HSE gives Pt₂Cu₃ [P4₂/m] a computed bandgap energy of 0.00 eV.
When TaO2 (P42/mnm) is measured, the band gap is 0.3 eV (film, spectroscopic ellipsometry). GGA-PBEsol predicts that TaO2 [P21/c] has a computed bandgap energy of 0.00 eV.
optB88-vdW predicts that FeCo6Pd2 [C2/m] has a computed bandgap energy of 0.00 eV.
DFT-LDA gives Hf₂MnO₃ [P6̄2c] a computed bandgap energy of 0.00 eV.
GGA-PBEsol gives a (001)-oriented surface of V₄Al₅ [I4/mmm] (5.3 Å film) a computed bandgap energy of 0.00 eV.
r²SCAN predicts that BaLaSiGe [Cmc2₁] has a computed bandgap energy of 0.00 eV.
HSE gives the (110) surface of NbCr [Pm-3m] (6.5 Å film) a computed bandgap energy of 0.00 eV.
SOGGA predicts that the (110) surface of Cu2HfS3 [C2/m] (3.6 Å film) has a computed bandgap energy of 1.15 eV.